Computed values

We ran LDA on CdK₂F₆ (#225) (on the lattice of Rb2CdF6) (remark: without LO-TO splitting) and found that its maximum zone-center phonon frequency (no LO-TO splitting) is 476 cm^-1.
When Cu₂FeCa₃O₆ (#12) is calculated with PBEsol (remark: without LO-TO splitting), the maximum zone-center phonon frequency (no LO-TO splitting) is 613 cm^-1.
We ran r2SCAN on GaIrRuHf (#216) (remark: without LO-TO splitting) and found that its maximum zone-center phonon frequency (no LO-TO splitting) is 210 cm^-1.
When ZnSe (#156) is calculated with r2SCAN (remark: without LO-TO splitting), the maximum zone-center phonon frequency (no LO-TO splitting) is 246 cm^-1. In experiments on ZnSe (zinc blende, F-43m), the highest zone-centre phonon is 205 cm⁻¹ (powder, 300 K, Raman scattering).